{"compound": "Sb", "system": "(0001)-oriented film, about 15 Å thick, with Bi for the outermost Sb", "method": "HSE06 hybrid DFT", "remark": "doubtful: the step to a band edge, which was taken from another method's bands, may not hold here", "work function [eV]": 3.94}
{"compound": "Cu3Au-type MnPt3 (111) surface", "system": "4.5 Å film", "method": "DFT (PBE)", "work function [eV]": 5.17}
{"compound": "Co1 Ti1 (110) surface", "space_group": "Pm-3m", "system": "8.3 Å film", "method": "DFT (PBEsol)", "work function [eV]": 4.16}
{"compound": "MnCo2Ni", "space_group": "Pmm2", "system": "(110) surface, 8.2 Å film", "method": "DFT (PBE)", "work function [eV]": 4.72}
{"compound": "As1 P1 Ta2 (010) surface", "space_group": "Imm2", "system": "5.1 Å film", "method": "DFT (PBEsol)", "work function [eV]": 4.59}
{"compound": "Nb1 Ta2 Te6 (010) surface", "space_group": "C2/m", "system": "7.2 Å film", "method": "DFT (PBEsol)", "work function [eV]": 4.95}
{"compound": "LuSe", "system": "(110) film, about 10 Å thick", "method": "DFT (PBEsol)", "work function [eV]": 3.38}
{"compound": "TaSi2", "system": "(001) film, about 8 Å thick, with Ge for the outermost Si", "method": "DFT (PBE)", "work function [eV]": 4.10}
{"compound": "Ni2 Ru1 Si6 (001) surface", "space_group": "Immm", "system": "5.8 Å film", "method": "DFT (PBEsol)", "work function [eV]": 4.97}
{"compound": "NbP", "space_group": "I41md", "system": "(110) surface, 4.7 Å film", "method": "DFT (PBE)", "work function [eV]": 4.61}
{"compound": "Ru3Ga", "space_group": "P63/mmc", "system": "(0001) surface, 4.3 Å film", "method": "optB88-vdW", "work function [eV]": 5.07}
{"compound": "Mo2As2O", "space_group": "R-3m", "system": "(0001) surface, 12.6 Å film", "method": "DFT (PBE)", "work function [eV]": 4.53}
{"compound": "Ge1 Ni2 Si1 (010) surface", "space_group": "P21/m", "system": "5.0 Å film", "method": "PW91", "work function [eV]": 4.60}
{"compound": "Ag1 Li2 Sn2", "system": "(001)-oriented film, about 10 Å thick (on the ordered crystal's own axes), with Cd for the outermost Li", "method": "r2SCAN meta-GGA", "work function [eV]": 4.40}
{"compound": "ZrSiC2", "space_group": "R3m", "system": "(11-20) surface, 4.9 Å film", "method": "DFT-LDA", "work function [eV]": 3.89}
{"compound": "LuOs2Si2", "space_group": "I4/mmm", "system": "(100) surface, 6.2 Å film", "method": "r2SCAN+rVV10", "work function [eV]": 4.63}
{"compound": "rutile VO2", "space_group": "P42/mnm", "system": "(001) surface, 5.7 Å film", "method": "vdW-DF2", "work function [eV]": 5.21, "measured": "VO2 (P21/c): work function = 4.81 eV"}
{"compound": "Fe6 Ge4 Li1 (0001) surface", "space_group": "R-3m", "system": "6.4 Å film", "method": "DFT-LDA", "work function [eV]": 4.95}
{"compound": "Cu1 O2 Sn1", "space_group": "P4mm", "system": "isolated sheet, 1 layer", "method": "DFT-LDA", "remark": "doubtful", "work function [eV]": 5.33}
{"compound": "C6 Nb3 Ta2 W1 (100) surface", "space_group": "C2/m", "system": "9.4 Å film", "method": "DFT (PBEsol)", "work function [eV]": 4.15}
{"compound": "Li1 Zn1", "system": "(001)-oriented film, about 7 Å thick, with Cd for the outermost Li", "method": "DFT (PBE)", "work function [eV]": 3.92}
{"compound": "3R-TaS2", "space_group": "R3m", "system": "isolated sheet, 3 layers", "method": "PBE+D3(BJ)", "work function [eV]": 5.95, "measured": "TaS2 (P63/mmc): work function = 5.6 eV"}
{"compound": "N2 Ti1 W1 (11-20) surface", "space_group": "P-3m1", "system": "8.6 Å film", "method": "RPBE", "work function [eV]": 3.36}
{"compound": "Ge1 Pd2 Si1 (100) surface", "space_group": "Pmn21", "system": "5.2 Å film", "method": "DFT (PBEsol)", "work function [eV]": 4.54}
{"compound": "Hf1 Nb1 O4 (001) surface", "space_group": "I41/a", "system": "5.2 Å film", "method": "DFT (PBE)", "work function [eV]": 3.67}
{"compound": "As2 W1 (100) surface", "space_group": "C2/m", "system": "16.0 Å film", "method": "revPBE", "work function [eV]": 4.50}
{"compound": "Nb1 O6 Ta2 (10-10) surface", "space_group": "P-3m1", "system": "6.3 Å film", "method": "r2SCAN meta-GGA", "work function [eV]": 4.12}
{"compound": "IrIn2", "space_group": "Fddd", "system": "(010) surface, 10.0 Å film", "method": "DFT-LDA", "work function [eV]": 4.58}
{"compound": "In", "space_group": "Im-3m", "system": "(110) surface, 8.1 Å film", "method": "PBE+D3", "work function [eV]": 3.91, "measured": "In (I4/mmm): work function = 4.12 eV"}
{"compound": "Hf1 S2 Se2 Sn1", "space_group": "Pm", "system": "isolated sheet, 2 layers", "method": "r2SCAN+rVV10", "remark": "doubtful", "work function [eV]": 6.12}
{"compound": "C1 Ge1 Si2 (010) surface", "space_group": "Cm", "system": "5.1 Å film", "method": "DFT-LDA", "work function [eV]": 5.31}
{"compound": "S2 Se4 Sn3", "system": "bismuth substituting for tin (next to 3 S and 3 Se) in a sheet, 1 in 9", "method": "revTPSS", "work function [eV]": 6.07}